Computed values

Q: What does HSEsol give for NdBO3 [Pnma] (at 3 GPa)?
A: The maximum site-projected spin moment is 2.897 μ_B.

Task: estimate the PBE+D2 result for TiNbRu2 [Pmma] (+2% biaxial strain in the (001) plane).
Answer: computed bandgap 0.00 eV

Q: What does GFN1-xTB (tight binding) give for Ti3SiO8 [C2/m]?
A: The mean atomic volume is 8.9 Å^3/atom.

Q: What does optB88-vdW give for W2Re2S3Se5 [P3m1]?
A: The mean atomic volume is 20.0 Å^3/atom.

Q: What does HSE give for ScInN2 [R-3m]?
A: The computed bandgap is 3.12 eV.

Q: What does r²SCAN give for Zr4Ni4GeSi3 [Pm]?
A: The computed bandgap is 0.00 eV.

Task: estimate the PET-OMat-S (machine-learned potential) result for KCdF3 [Pm-3m] (on the lattice of KZnF3).
Answer: polycrystalline shear modulus in the Voigt-Reuss-Hill approximation 27.94 GPa, polycrystalline Young's modulus (Hill) 79.03 GPa, elastic constant C11 297.4 GPa, elastic constant C12 82.68 GPa, elastic constant C44 5.86 GPa and Hill-averaged Poisson ratio 0.415

Task: estimate the HSE result for InGaAl2As3Sb [P2_1] (at 4.5 GPa).
Answer: computed minimum direct band gap 1.596 eV

Task: estimate the GGA-PBE result for ordered CdBr1.5I0.5 [P-6m2].
Answer: mean atomic volume 37.9 Å^3/atom

Q: What does r²SCAN give for V6CuNi [Pm-3] (remark: doubtful: it includes the strain energy of another functional's geometry)?
A: The E_form is -0.06 eV per atom.

Task: estimate the B3LYP+D3(BJ)-ATM result for ScCu2InO4 [C2/m].
Answer: computed minimum direct band gap 3.136 eV

Q: What does GGA-PBEsol give for ordered PbS0.6Te0.4 [R-3m] (-0.8% biaxial strain in the (0001) plane) (remark: doubtful: the gap is so narrow that the bands may be inverted)?
A: The electron band mass is 0.12 m₀.

Q: What does PET-OMat-S (machine-learned potential) give for TaN [I4_1md] (-1.5% biaxial strain in the (110) plane)?
A: The E_strained − E_unstrained is 10.96 meV atom⁻¹ and the mean in-plane stress σ∥ (positive = tensile) is -10.84 GPa.

Task: estimate the HSE06@PBE result for SnSi2C3 [I-4m2] (-2.4% biaxial strain in the (001) plane).
Answer: computed bandgap 1.72 eV

Task: estimate the PET-OMat-S (machine-learned potential) result for Nb3TiN4 [P-6m2] (remark: without LO-TO splitting).
Answer: highest optical phonon frequency at Γ 642 cm-1

Q: What does GGA-PBEsol give for ZrSi2N4 [P2_1/m]?
A: The ⟨d⟩ from the Zr site to its 4 NNs is 2.053 Å.

Task: estimate the MS2 result for fcc Pd.
Answer: mean atomic volume 14.6 Å^3/atom
Experimentally, Pd (Fm-3m) has a volume of 14.71 Å³/atom (diffraction).

Q: What does GGA-PBEsol give for Au2CuSn3 [P6_3/mcm] (+2% biaxial strain in the (0001) plane)?
A: The mean atomic volume is 21.7 Å^3/atom.

Task: estimate the PET-OMat-S (machine-learned potential) result for Ga6AlP3As4 [R3m].
Answer: elastic constant C44 37.39 GPa, Hill-averaged Poisson ratio 0.239, Vickers hardness (empirical model) 6.342 GPa, longitudinal wave velocity of the polycrystalline aggregate 5.263 km s⁻¹, vt (polycrystal) 3.082 km s⁻¹ and elastic Debye temperature θD 360.5 K

Q: What does GGA-PBEsol give for Pb2SnTiO6 [Amm2]?
A: The mean atomic volume is 13.1 Å^3/atom.

Task: estimate the r²SCAN result for Mg5Se4Te [I-4m2].
Answer: computed minimum direct band gap 2.686 eV

Task: estimate the PBE+D3(BJ) result for hcp Ag.
Answer: mean atomic volume 17.0 Å^3/atom
In the lab, Ag (P63/mmc) shows a volume of 17.81 Å³/atom (diffraction).

Q: What does Stillinger-Weber (force field) give for HgZn3S2Se2 [P3m1]?
A: The elastic constant C44 is 28.40 GPa, the Hill-averaged Poisson ratio is 0.321, the longitudinal wave velocity of the polycrystalline aggregate is 4.460 km s⁻¹, the vt (polycrystal) is 2.289 km s⁻¹ and the elastic Debye temperature θD is 269.6 K.

Q: What does GGA-PBEsol give for K2CoTiO4 [Pmm2] (at 8 GPa)?
A: The mean atomic volume is 11.1 Å^3/atom.